Compound, Space group, System, Method, Remark, Formation energy [eV per atom], experiment
tetradymite-type Sb2SeTe2, -, "2D slab, thickness 1 layer", r2SCAN+D4, doubtful: it includes the strain energy of another functional's geometry, -0.15, -
hexagonal Hf2S (dihafnium sulfide), P63/mmc, -, GGA-PBEsol, -, -1.13, -
triclinic ordered GeSe0.5S1.5, P1, -, MACE-MPA-0 (machine-learned potential), doubtful: it relaxed to a cell whose proportions differ from the given one's by over 8%, -0.32, -
tetragonal ordered In0.5Ga0.5Te, I4/mcm, -, GGA-PBEsol, -, -0.27, -
2H-tin(IV) sulfide, -, -, revPBE+D3(BJ), -, -0.57, formation enthalpy -153 kJ/mol
orthorhombic Pt3Zn3Sn2, Pmm2, -, r²SCAN, -, -0.28, -
triclinic YLuSiGeO7, P1, -, SevenNet-l3i5 (machine-learned potential), -, -2.93, -
Y2ScAl2In3N8, Cmm2, -, r²SCAN, -, -0.90, -
L12 Ag3In, -, -, GGA-PBE, -, -0.03, -
GaAl2N3, Cmc21, -, GGA-PBEsol, -, -1.17, -
orthorhombic Hf2TiCN2, Imm2, -, WC, doubtful: it includes the strain energy of another functional's geometry, -1.80, -
In5GaAs5P, Pm, -, WC, doubtful: it includes the strain energy of another functional's geometry, -0.21, -
cubic ordered Sn0.25Si0.75C, P-43m, -, GGA-PBEsol, -, 0.07, -
AgTe2Se, I4/mmm, -, GGA-PBE, doubtful: it includes the strain energy of another functional's geometry, 0.00, -
orthorhombic HfTi3N4Cl4, Cmm2, -, PET-OMAD-S+D3(BJ) (machine-learned potential), -, -1.76, -
Co3Cu, P-6m2, -, r²SCAN, doubtful: it includes the strain energy of another functional's geometry, 0.07, -
monoclinic Hg3ZnSeSTe2, Cm, -, GGA-PBEsol, -, -0.24, -
Ti2Nb5, C2/m, -, PET-OMAD-S (machine-learned potential), -, 0.02, -
trigonal Sc3GaB5Al3N12, P31m, -, r²SCAN, -, -0.97, -
orthorhombic ordered Mg0.25Zn0.75O, Amm2, -, DFT-LDA, doubtful: it includes the strain energy of another functional's geometry, -1.99, -
tetragonal ordered Hf0.5Ti0.5N, P4/mmm, -, GGA-PBEsol, -, -1.94, -
orthorhombic ZnInAlO4, Imma, -, SevenNet-l3i5 (machine-learned potential), -, -2.01, -
rhombohedral NbSe2 (niobium diselenide), R-3m, "2D slab, thickness 1 layer", PBE+D3(BJ), -, -0.70, -
trigonal In2AlP2Sb, P-3m1, -, GGA-PBEsol, -, -0.10, -